First-principles data

Task: estimate the r2SCAN result for cubic intermetallic HfAuAl (F-43m).
Answer: volume 20.2 Å³ per atom

Task: estimate the r2SCAN result for orthorhombic Ag3PSe4 (Pmn21).
Answer: density-of-states mass of the electrons 0.19 mₑ, electron mass in the lightest direction 0.17 mₑ, electron mass in the heaviest direction 0.23 mₑ, electrons' distance to the next band at their edge 0.87 eV, density-of-states mass of the holes 2.63 mₑ and hole mass in the lightest direction 0.58 mₑ

Q: What does r2SCAN give for tetragonal CaSc2GaC (calcium scandium gallium carbide) (P4/mmm)?
A: The net magnetic moment is 0.00 μB per atom.

Task: estimate the full matrix elements in PBEsol, on HSE06's bands result for Mg3(BO3)2 (Pnnm) (carriers: electrons).
Answer: electron mobility from full matrix elements 120 cm²/(V s)

Q: What does r2SCAN+rVV10 give for orthorhombic Y3ReB7 (yttrium rhenium boride) (Cmcm)?
A: The volume is 11.8 Å³ per atom.
Experiment gives Y3ReB7 (Cmcm) a volume of 11.86 Å³/atom (diffraction).

Task: estimate the PBE result for tetragonal intermetallic CaIn4Sn3 (P4/mmm) (wavelength: 532, thickness: 10).
Answer: chroma C* 1, share of sunlight that a flat surface absorbs 16 %, transmittance of daylight through a film 10 nm thick 16 %, width of the hyperbolic range of photon energy 0.00 eV and contrast of the reflectance between polarisations at 532 nm 1 points

Q: What does HSE06 give for beta-SiC?
A: The calculated least direct gap is 5.72 eV, the density is 3.24 g/cm³ and the energy above competing phases is -275 meV/atom.
In experiments on it, the smallest direct gap is 6.0 eV (3C, 298 K) and the density is 3.2 g/cm³ (3C, 300 K).

Task: estimate the r2SCAN+rVV10 result for orthorhombic TaNF (Pmmn).
Answer: width of the clear window above the lowest plasmon 0.42 eV, width of the hyperbolic range of photon energy 2.98 eV, chroma C* 2, lightness L* 70, redness a* -1 and yellowness b* -2